Calculated properties

Crystal, Space group, System, Method, Remark, Result, experiment
monoclinic Cl6RbV, "C2/m, No. 12", -, PET-OMat-S (machine-learned potential), doubtful: it relaxed to a cell whose proportions differ from the given one's by over 8%, min. optical phonon freq. at Γ (imag. as negative) 30.21 1/cm, -
Pd5Bi, Cmme, -, vdW-DF3-opt1, -, mean atomic volume 16.2 Å³ per atom, -
CsTiSe2, C2/c, -, DFT-HSE06, -, largest local magnetic moment (spin contribution) 0.903 μB, -
SbBSe, R-3m, +4.5% biaxial strain in the (0001) plane, rVV10, -, mean atomic volume 21.2 Å³ per atom, -
tetragonal In3Mn2Ni, "P4/mmm, No. 123", -, DFT-PBEsol, -, net spin moment 0.99 μB/atom, -
tetragonal MnRh2Ti, "P4/mmm, No. 123", -, DFT-PBEsol, not the ground state, bulk modulus 197 GPa, -
orthorhombic Al2Se3 (aluminum selenide), "Pna2_1, No. 33", -, evGW0@PBEsol, -, calculated bandgap energy 1.85 eV, "Al2Se3 (wurtzite, P63mc): band gap 3.1 eV (298 K)"
monoclinic FeMn2Ni8Pt, "Cm, No. 8", -, DFT-r2SCAN, -, calculated bandgap energy 0.00 eV, -
hexagonal WS2 (tungsten disulfide), "P-6m2, No. 187", (0001) in-plane biaxial strain of +0.75%, GFN1-xTB (tight binding), doubtful: it relaxed to a cell whose proportions differ from the given one's by over 8%, "direction-averaged hole mass m_h (harmonic mean) 0.673 m_0; energy difference ΔE with respect to the unstrained lattice 1.417 meV atom⁻¹; average in-plane normal stress (+ tensile, − compressive) 1.697 GPa", "WS2 (single layer, P63/mmc): hole mass 0.4 m_e (monolayer, film, 110 K, ARPES)"
rhombohedral LuOSi, "R-3m, No. 166", "+1.12% shear, axes [11-20] and [1-100]", r2SCAN-L, -, calculated bandgap energy 0.88 eV, -
trigonal BaK2MnO8V2, "P-3m1, No. 164", (11-20) in-plane biaxial strain of +2%, AM05+U, doubtful: the result may have an error that comes from the set-up or the analysis, conduction-band effective mass 2.21 m_0, -
orthorhombic Pb2Se3Sr, "Immm, No. 71", -, DFT-PBEsol, -, mean atomic volume 29.0 Å³ per atom, -